Simulation summary

Mg6Ir2Ag in P-3m1, (11-20) surface, 4.5 Å film by DFT (PBEsol) -> specific surface energy 0.93 J m-2
1T-PdSe2, Sn substitutional on Pd, 1/9 substitution by HSE06 hybrid DFT (remark: doubtful: it includes the strain energy of another functional's geometry) -> ΔE_sub 0.23 eV
Sc2O(11-20) slab in P-3m1, trigonal, 6.4 Å slab by DFT-LDA -> work function φ 2.54 eV
CaMg2Rh(010) slab in Pnma, orthorhombic, 3.9 Å slab by DFT (PBEsol) -> specific surface energy 0.88 J m-2
La2TiIr4Ge3 in C222, orthorhombic by TM -> near-Fermi-level density of states (DOS, window half-width ≈ 0.4 eV) 0.666 states/eV per atom
Sn5Ge6C in Cm, monoclinic, neutral interstitial C, 36 atoms/cell by r2SCAN+D3(BJ)-ATM -> near-Fermi-level density of states (DOS, window half-width ≈ 0.4 eV) 0.093 states/eV per atom
Co3Cu, (11-20) surface slab, ~7 Å thick ({110} of the parent cubic lattice), outermost Cu replaced by Pd by DFT (PBEsol) -> magnetization M 1.30 μ_B/atom
NaAlPo2 in I4/mcm, tetragonal by WC -> calculated direct band gap 0.782 eV
AlAsSiS in P3m1, sheet, 2 layers by HSEsol -> calculated direct band gap 2.440 eV, hole effective mass (harmonic mean over directions) 0.178 m_e
Bi2Ti2O7(110) slab in C2/m, monoclinic, 11.2 Å slab by r2SCAN+D3(BJ) -> IP 6.31 eV
Hf3S4SeTe in Cm, sheet, 1 layer by DFT-LDA (remark: doubtful: it includes the strain energy of another functional's geometry) -> E_f -1.43 eV atom⁻¹
Ca2Zn3Ge in Pmc21, orthorhombic by r2SCAN meta-GGA (remark: doubtful: it includes the strain energy of another functional's geometry) -> E_f -0.44 eV atom⁻¹
hexagonal beta-CuCNS by TASK -> calculated largest Eg near the Fermi energy 2.540 eV, calculated E_LUMO − E_HOMO 2.540 eV; vs expt.: band gap 3.6 eV
Hf3Rh2PdGaAl2(010) slab in Amm2, orthorhombic, 6.2 Å slab by HSE06 hybrid DFT -> work function φ 4.19 eV
Cd2OTe in I-42d, tetragonal by DFT-LDA -> near-Fermi-level density of states (DOS, window half-width ≈ 0.2 eV) 0.141 states/eV per atom
Pb8Mg2TeS5Se4 in Amm2, orthorhombic by DFT (PBEsol) -> average electron effective mass 0.21 m_e